Computed values

monoclinic Sc₅Co (C2/m, monoclinic); PET-OMat-S (machine-learned potential); lowest Γ-point phonon frequency excluding acoustic modes (imaginary reported as negative): 101.3 1/cm
tetragonal CaOsCoC₂ (I4̄m2, tetragonal); HISS; computed band gap: 0.00 eV
orthorhombic CO₂ (carbon dioxide) (Pbcn, orthorhombic); evGW0@PBEsol; computed E_g^dir: 10.87 eV
orthorhombic Hf₅ZrSn₂Ge (Amm2, orthorhombic), +2.4% uniaxial strain along [010]; GGA-PBEsol; volume: 20.9 Å³ per atom
hexagonal CHBr₃ (P6₃, hexagonal), at 3 GPa; r²SCAN+D3(BJ) (remark: doubtful); hole conductivity effective mass (directional harmonic mean): 0.982 m0
tetragonal Sr₄Ga₂C (I4₁/amd, tetragonal); r²SCAN; formation energy: 0.01 eV per atom
tetragonal V₅Se₄ (I4/m, tetragonal), +1.5% biaxial strain in the (001) plane; GGA-PBEsol; E_strained − E_unstrained: 5.263 meV atom⁻¹; direction-averaged in-plane stress σ_ip (positive for tension): 3.744 GPa
orthorhombic ZrMnPt₂ (Pmmm, orthorhombic), +1% biaxial strain in the (001) plane; r²SCAN (remark: not the ground state); net magnetization: 0.00 μB per atom
rhombohedral Ge₃S₅Se (R3, rhombohedral); HSE; computed band gap: 1.23 eV
tetradymite Bi₂Te₂S, +4.5% shear strain between [1-100] and [0001]; HSE06+D3; computed band gap: 0.70 eV [experiment: unstrained Bi2Te2S (R-3m): band gap 0.22 eV (polycrystal, from the Seebeck coefficient against temperature)]
L12 UPb₃; r²SCAN; volume: 28.7 Å³ per atom [experiment: volume 27.36 Å³/atom (diffraction)]
triclinic Pb₄H₆Cl₁₀Si₄ (P1̄, triclinic), -3.6% uniaxial strain along [100], other dimensions held; GLLB-SC; effective mass of electrons: 1.07 m0
CaPt2GaSn (P4/nmm); r²SCAN; formation energy: -0.85 eV per atom
tetragonal CaNi₂Sb₂O₄Se₂ (I4/mmm, tetragonal), +2.4% uniaxial strain along [110], other dimensions held; rev-vdW-DF2; electronic density of states near the Fermi level (within about 0.4 eV): 0.497 states/eV per atom; E_strained − E_unstrained: 4.393 meV atom⁻¹; uniaxial stress σ (positive in tension): 3.713 GPa
orthorhombic IrCo₆Ag₅ (Cmmm, orthorhombic); r²SCAN; crystallographic density D_x: 10.54 g/cm³; average distance from each atom to its closest neighbor: 2.634 angstrom; lattice parameter a: 3.924 angstrom; cell length b: 11.21 angstrom; cell parameter along the c axis: 7.769 angstrom; average distance from the Ag site to its 12 nearest neighbors: 2.733 angstrom
tetragonal CoAg (P4/nmm, tetragonal); r²SCAN (remark: doubtful: it relaxed to a cell whose proportions differ from the given one's by over 8%); bulk modulus: 129 GPa